Computed values

At the PBE0 level, CdMnS2 (Cm) shows a theoretical band gap of 3.31 eV. Experiment gives Mn0.5Cd0.5S (alloy) an optical gap of 2.24 eV (powder, direct-gap plot, (αhν)^2, diffuse reflectance Tauc plot). According to DFT (PBEsol), rhombohedral MgZn₃O₄ (No. 160) (-3% uniaxial strain along [1-100], other dimensions held) has a mean distance to the nearest neighbour of 1.951 Å, a shortest distance from Zn to its first shell of neighbours of 1.954 Å and a longest distance from Zn to its first shell of neighbours of 1.963 Å. According to DFT (PBEsol), trigonal SrMg₂CO (No. 156) has a lattice constant a of 3.735 Å, a lattice constant c of 6.405 Å, a density of 3.524 g/cm³, a mean distance to the nearest neighbour of 2.316 Å, a shortest distance from Mg to its first shell of neighbours of 2.226 Å and a longest distance from Mg to its first shell of neighbours of 2.237 Å. At the DFT (PBEsol) level, monoclinic ZrTi₇N₈ (No. 12) shows an energy of formation of -1.94 eV/atom. At the DFT-LDA level, orthorhombic Mn₃PtZn₄ (No. 65) shows a density of states within about 0.2 eV of the Fermi level of 0.687 states/eV per atom, a spin polarisation near the Fermi level of -42.74 % and a largest spin moment on one atom of 2.884 μB. At the LAK level, cubic FeCoNi₂ (No. 216) shows a net moment of 1.56 μB/atom. According to DFT-LDA, cubic VCoSi (No. 216) (+1% biaxial strain in the (001) plane) has an energy relative to the unstrained cell of 3.032 meV/atom and a mean in-plane stress, positive in tension of 3.855 GPa. According to DFT (PBEsol), Sr2HfZrN4 (C2/m) (+4.5% uniaxial strain along [100], other dimensions held) (remark: doubtful: the gap is so narrow that the bands may be crossed or inverted) has a theoretical band gap of 0.09 eV. According to DFT (PBE), orthorhombic Hf₃AlN (No. 63) has a lattice constant a of 3.318 Å, a lattice constant b of 11.39 Å, a lattice constant c of 8.890 Å, a density of 11.40 g/cm³, a mean distance to the nearest neighbour of 2.371 Å and a shortest distance from N to its first shell of neighbours of 2.240 Å. Experiment gives Hf3AlN (phase not stated) a density of 11.2 g/cm³ (ceramic). At the DFT (PBEsol) level, tetragonal InAlSb₂ (No. 115) (+1% uniaxial strain along [100], other dimensions held) shows a mean distance to the nearest neighbour of 2.724 Å, a shortest distance from Al to its first shell of neighbours of 2.693 Å and a longest distance from Al to its first shell of neighbours of 2.701 Å. At the DFT (PBEsol) level, rhombohedral CaZnO₂ (No. 166) shows a volume of 11.5 Å³/atom. At the SevenNet-0 (machine-learned potential) level, Nb3W3C2N4 (Cm) (+2.25% biaxial strain in the (001) plane, other dimensions held) shows an energy relative to the unstrained cell of 19.02 meV/atom and a mean in-plane stress, positive in tension of 12.17 GPa. At the DFT (PBEsol) level, rhombohedral In₅Ga₂PAs₆ (No. 160) (+0.75% biaxial strain in the (0001) plane) shows a lattice constant a of 4.232 Å, a lattice constant c of 71.84 Å, a density of 5.338 g/cm³, a mean distance to the nearest neighbour of 2.551 Å, a shortest distance from As to its first shell of neighbours of 2.454 Å and a longest distance from As to its first shell of neighbours of 2.640 Å. According to DFT (PBEsol), rhombohedral PtNi₃Al₄ (No. 146) (-1% uniaxial strain along [0001]) has a theoretical band gap of 0.00 eV. At the PBE+U level, EuSrS2 (P4/mmm) shows a net moment of 1.75 μB/atom. According to DFT (PBEsol), Sc2V2CoCu (P4/mmm) has a volume of 14.9 Å³/atom. At the HSE06@PBE level, trigonal Cd₂ZnS₂Se (No. 156) (+6.75% shear strain between [0001] and [1-100]) shows a theoretical band gap of 1.41 eV. According to PET-OMAD-S (machine-learned potential), trigonal In₃Al₃PAs₅ (No. 156) has a bulk modulus of 62 GPa. According to PW91, rhombohedral ZnTlGaO₄ (No. 160) (remark: doubtful: the gap is so narrow that the bands may be inverted) has a mean electron mass of 0.10 m_e. According to DFT (PBEsol), rhombohedral LiAsO₃ (No. 167) (+0.5% biaxial strain in the (0001) plane) has a volume of 11.1 Å³/atom. When unstrained LiAsO3 (R-3) is measured, the volume is 9.48 Å³/atom (diffraction). At the DFT-LDA level, cubic PdNiSi (No. 216) shows an energy of formation of -0.22 eV/atom. At the DFT-LDA level, rhombohedral SnSi₁₁ (No. 146) shows a density of 2.870 g/cm³, a mean distance to the nearest neighbour of 2.351 Å, a lattice constant a of 6.687 Å, a lattice constant c of 19.16 Å and a mean distance from the Sn site to its 4 nearest neighbours of 2.531 Å. According to MACE-MPA-0 (machine-learned potential), tetragonal KLuSn₂O₆ (No. 123) has an energy of formation of -2.13 eV/atom. According to DFT (PBE), Sn2PbSi (R3m) has a density of states within about 0.2 eV of the Fermi level of 0.123 states/eV per atom. At the DFT (r2SCAN) level, trigonal WMoN₂ (No. 156) (+3% biaxial strain in the (0001) plane, other dimensions held) shows a mean distance to the nearest neighbour of 2.193 Å, a shortest distance from N to its first shell of neighbours of 2.154 Å and a longest distance from N to its first shell of neighbours of 2.308 Å. At the DFT (PBE) level, body-centered cubic Sn (at 0.5 GPa) shows a lattice constant a of 3.795 Å, a density of 7.213 g/cm³ and a mean distance to the nearest neighbour of 3.287 Å. Measurements on Sn (A5, I41/amd) at ambient pressure find a density of 7.3 g/cm³ (298 K). At the DFT (PBE) level, orthorhombic NaLiC₂ (No. 44) (+1% biaxial strain in the (010) plane) (remark: doubtful) shows a lattice constant a of 4.082 Å, a shortest distance from Li to its first shell of neighbours of 2.296 Å and a longest distance from Li to its first shell of neighbours of 2.296 Å. At the DFT (PBE) level, rhombohedral GaAl₃Sb₄ (No. 160) (-1.5% biaxial strain in the (0001) plane) shows a theoretical band gap of 0.60 eV. At the HSE06@PBE level, tetragonal SnSi₃Ge₄ (No. 121) (+3.6% shear strain between [001] and [110]) shows a theoretical band gap of 0.73 eV. According to DFT (PBEsol), monoclinic ScYSi₂O₇ (No. 5) has a density of 3.772 g/cm³, a mean distance to the nearest neighbour of 1.729 Å, a lattice constant a of 6.688 Å, a lattice constant b of 8.660 Å, a lattice constant c of 4.688 Å and a β of the conventional cell of 101.6 °. According to DFT (PBE), half-Heusler TiPtSn (No. 216) (+3% biaxial strain in the (001) plane, other dimensions held) has a theoretical smallest direct gap of 1.255 eV. At the DFT (PBEsol) level, Al2AsSb (P3m1) shows an elastic constant C33 of 126.5 GPa, an elastic constant C44 of 25.69 GPa, a Poisson's ratio (Hill average) of 0.276, a Vickers hardness (empirical estimate) of 4.820 GPa, a longitudinal speed of sound in a polycrystal of 5.082 km/s and a transverse speed of sound in a polycrystal of 2.825 km/s.